First-principles data

compound, space group, method, remark, result, experiment
BiO3Zn, R3, r2SCAN, -, "lattice thermal conductivity κa at 300 K from r2SCAN BTE calculations 2.04 W/m·K; lattice thermal conductivity along the b axis at 300 K (BTE, r2SCAN) 2.04 W/m·K; κph ∥ c (300 K, BTE, r2SCAN) 1.90 W/m·K; phonon mean free path at 50% cumulative lattice thermal conductivity at 300 K (BTE, r2SCAN) 23.5 nm; isotopically pure average lattice thermal conductivity at 300 K (r2SCAN, BTE) 1.99 W/m·K; 4ph scattering rate Γ_4ph normalised by the total rate for heat-carrying modes at 300 K (BTE with r2SCAN force constants) 10.8 %", -
Ir2P10Pt3, P21/c, r2SCAN, -, "lattice thermal conductivity κa at 300 K from r2SCAN BTE calculations 35.87 W/m·K; lattice thermal conductivity along the b axis at 300 K (BTE, r2SCAN) 50.23 W/m·K; κph ∥ c (300 K, BTE, r2SCAN) 47.49 W/m·K; phonon mean free path at 50% cumulative lattice thermal conductivity at 300 K (BTE, r2SCAN) 250.9 nm; isotopically pure average lattice thermal conductivity at 300 K (r2SCAN, BTE) 45.12 W/m·K; 4ph scattering rate Γ_4ph normalised by the total rate for heat-carrying modes at 300 K (BTE with r2SCAN force constants) 1.9 %", -
ordered chalcopyrite P2SnZn, -, r2SCAN, -, "lattice thermal conductivity κa at 300 K from r2SCAN BTE calculations 37.97 W/m·K; lattice thermal conductivity along the b axis at 300 K (BTE, r2SCAN) 37.97 W/m·K; κph ∥ c (300 K, BTE, r2SCAN) 38.88 W/m·K; phonon mean free path at 50% cumulative lattice thermal conductivity at 300 K (BTE, r2SCAN) 411.2 nm; isotopically pure average lattice thermal conductivity at 300 K (r2SCAN, BTE) 43.74 W/m·K; 4ph scattering rate Γ_4ph normalised by the total rate for heat-carrying modes at 300 K (BTE with r2SCAN force constants) 14.2 %", "thermal conductivity = 4.2 W/(m K) (polycrystal, 300 K, flash thermal diffusivity)"
DyTaO4, P2/c, r2SCAN, -, "lattice thermal conductivity κa at 300 K from r2SCAN BTE calculations 7.98 W/m·K; lattice thermal conductivity along the b axis at 300 K (BTE, r2SCAN) 5.10 W/m·K; κph ∥ c (300 K, BTE, r2SCAN) 8.02 W/m·K; phonon mean free path at 50% cumulative lattice thermal conductivity at 300 K (BTE, r2SCAN) 30.3 nm; isotopically pure average lattice thermal conductivity at 300 K (r2SCAN, BTE) 7.11 W/m·K; 4ph scattering rate Γ_4ph normalised by the total rate for heat-carrying modes at 300 K (BTE with r2SCAN force constants) 4.3 %", -
C8N8Ni2W, I4/mcm, r2SCAN, -, "lattice thermal conductivity κa at 300 K from r2SCAN BTE calculations 2.28 W/m·K; lattice thermal conductivity along the b axis at 300 K (BTE, r2SCAN) 2.28 W/m·K; κph ∥ c (300 K, BTE, r2SCAN) 3.11 W/m·K; phonon mean free path at 50% cumulative lattice thermal conductivity at 300 K (BTE, r2SCAN) 18.1 nm; isotopically pure average lattice thermal conductivity at 300 K (r2SCAN, BTE) 2.56 W/m·K; 4ph scattering rate Γ_4ph normalised by the total rate for heat-carrying modes at 300 K (BTE with r2SCAN force constants) 42.2 %", -
WSeS, Cm, r2SCAN+rVV10, -, "lattice thermal conductivity κa at 300 K from r2SCAN BTE calculations 3.08 W/m·K; lattice thermal conductivity along the b axis at 300 K (BTE, r2SCAN) 81.04 W/m·K; κph ∥ c (300 K, BTE, r2SCAN) 65.25 W/m·K; phonon mean free path at 50% cumulative lattice thermal conductivity at 300 K (BTE, r2SCAN) 197.6 nm; isotopically pure average lattice thermal conductivity at 300 K (r2SCAN, BTE) 52.96 W/m·K; 4ph scattering rate Γ_4ph normalised by the total rate for heat-carrying modes at 300 K (BTE with r2SCAN force constants) 2.6 %", -
O3SbTl, P6322, r2SCAN+rVV10, -, "lattice thermal conductivity κa at 300 K from r2SCAN BTE calculations 4.59 W/m·K; lattice thermal conductivity along the b axis at 300 K (BTE, r2SCAN) 4.59 W/m·K; κph ∥ c (300 K, BTE, r2SCAN) 0.63 W/m·K; phonon mean free path at 50% cumulative lattice thermal conductivity at 300 K (BTE, r2SCAN) 8.9 nm; isotopically pure average lattice thermal conductivity at 300 K (r2SCAN, BTE) 3.30 W/m·K; 4ph scattering rate Γ_4ph normalised by the total rate for heat-carrying modes at 300 K (BTE with r2SCAN force constants) 9.0 %", -
HgMgSe4Zn2, I-42m, r2SCAN+rVV10, -, "lattice thermal conductivity κa at 300 K from r2SCAN BTE calculations 2.58 W/m·K; lattice thermal conductivity along the b axis at 300 K (BTE, r2SCAN) 2.58 W/m·K; κph ∥ c (300 K, BTE, r2SCAN) 1.97 W/m·K; phonon mean free path at 50% cumulative lattice thermal conductivity at 300 K (BTE, r2SCAN) 18.6 nm; isotopically pure average lattice thermal conductivity at 300 K (r2SCAN, BTE) 2.43 W/m·K; 4ph scattering rate Γ_4ph normalised by the total rate for heat-carrying modes at 300 K (BTE with r2SCAN force constants) 26.0 %", -
La2InO2, I4/mmm, r2SCAN, without scattering by spins, "lattice thermal conductivity κa at 300 K from r2SCAN BTE calculations 4.28 W/m·K; lattice thermal conductivity along the b axis at 300 K (BTE, r2SCAN) 4.28 W/m·K; κph ∥ c (300 K, BTE, r2SCAN) 1.17 W/m·K; isotopically pure average lattice thermal conductivity at 300 K (r2SCAN, BTE) 3.25 W/m·K; r2SCAN Boltzmann-transport lattice thermal conductivity κl along the best-conducting direction at 300 K 4.28 W/m·K", -
GeMn3O8, C2/m, r2SCAN, without scattering by spins, "lattice thermal conductivity κa at 300 K from r2SCAN BTE calculations 34.57 W/m·K; lattice thermal conductivity along the b axis at 300 K (BTE, r2SCAN) 53.30 W/m·K; κph ∥ c (300 K, BTE, r2SCAN) 35.12 W/m·K; isotopically pure average lattice thermal conductivity at 300 K (r2SCAN, BTE) 41.82 W/m·K; r2SCAN Boltzmann-transport lattice thermal conductivity κl along the best-conducting direction at 300 K 53.30 W/m·K", -
CsNaSb2Sn2, R3m, r2SCAN+rVV10, -, "lattice thermal conductivity κa at 300 K from r2SCAN BTE calculations 1.21 W/m·K; lattice thermal conductivity along the b axis at 300 K (BTE, r2SCAN) 1.21 W/m·K; κph ∥ c (300 K, BTE, r2SCAN) 0.72 W/m·K; phonon mean free path at 50% cumulative lattice thermal conductivity at 300 K (BTE, r2SCAN) 11.7 nm; isotopically pure average lattice thermal conductivity at 300 K (r2SCAN, BTE) 1.05 W/m·K; 4ph scattering rate Γ_4ph normalised by the total rate for heat-carrying modes at 300 K (BTE with r2SCAN force constants) 14.8 %", -
LaBi3Ge3Se3S9, Cc, r2SCAN, -, "lattice thermal conductivity κa at 300 K from r2SCAN BTE calculations 0.33 W/m·K; lattice thermal conductivity along the b axis at 300 K (BTE, r2SCAN) 0.41 W/m·K; κph ∥ c (300 K, BTE, r2SCAN) 0.38 W/m·K; phonon mean free path at 50% cumulative lattice thermal conductivity at 300 K (BTE, r2SCAN) 16.5 nm; isotopically pure average lattice thermal conductivity at 300 K (r2SCAN, BTE) 0.37 W/m·K; 4ph scattering rate Γ_4ph normalised by the total rate for heat-carrying modes at 300 K (BTE with r2SCAN force constants) 14.5 %", -
Ba2CsO8TlV2, P21, r2SCAN, -, "lattice thermal conductivity κa at 300 K from r2SCAN BTE calculations 0.47 W/m·K; lattice thermal conductivity along the b axis at 300 K (BTE, r2SCAN) 0.56 W/m·K; κph ∥ c (300 K, BTE, r2SCAN) 0.59 W/m·K; phonon mean free path at 50% cumulative lattice thermal conductivity at 300 K (BTE, r2SCAN) 2.0 nm; isotopically pure average lattice thermal conductivity at 300 K (r2SCAN, BTE) 0.54 W/m·K; 4ph scattering rate Γ_4ph normalised by the total rate for heat-carrying modes at 300 K (BTE with r2SCAN force constants) 22.2 %", -
CdGa2P4Sn, I-42m, r2SCAN+rVV10, -, "lattice thermal conductivity κa at 300 K from r2SCAN BTE calculations 27.38 W/m·K; lattice thermal conductivity along the b axis at 300 K (BTE, r2SCAN) 27.38 W/m·K; κph ∥ c (300 K, BTE, r2SCAN) 23.84 W/m·K; phonon mean free path at 50% cumulative lattice thermal conductivity at 300 K (BTE, r2SCAN) 327.5 nm; isotopically pure average lattice thermal conductivity at 300 K (r2SCAN, BTE) 28.93 W/m·K; 4ph scattering rate Γ_4ph normalised by the total rate for heat-carrying modes at 300 K (BTE with r2SCAN force constants) 15.6 %", -
Al2SeSi, I-42d, r2SCAN, -, "lattice thermal conductivity κa at 300 K from r2SCAN BTE calculations 18.44 W/m·K; lattice thermal conductivity along the b axis at 300 K (BTE, r2SCAN) 18.44 W/m·K; κph ∥ c (300 K, BTE, r2SCAN) 17.42 W/m·K; phonon mean free path at 50% cumulative lattice thermal conductivity at 300 K (BTE, r2SCAN) 118.7 nm; isotopically pure average lattice thermal conductivity at 300 K (r2SCAN, BTE) 18.95 W/m·K; 4ph scattering rate Γ_4ph normalised by the total rate for heat-carrying modes at 300 K (BTE with r2SCAN force constants) 8.0 %", -
MgNb2O6, Pbcn, r2SCAN, -, "lattice thermal conductivity κa at 300 K from r2SCAN BTE calculations 5.25 W/m·K; lattice thermal conductivity along the b axis at 300 K (BTE, r2SCAN) 4.95 W/m·K; κph ∥ c (300 K, BTE, r2SCAN) 8.18 W/m·K; phonon mean free path at 50% cumulative lattice thermal conductivity at 300 K (BTE, r2SCAN) 36.4 nm; isotopically pure average lattice thermal conductivity at 300 K (r2SCAN, BTE) 6.17 W/m·K; 4ph scattering rate Γ_4ph normalised by the total rate for heat-carrying modes at 300 K (BTE with r2SCAN force constants) 3.3 %", -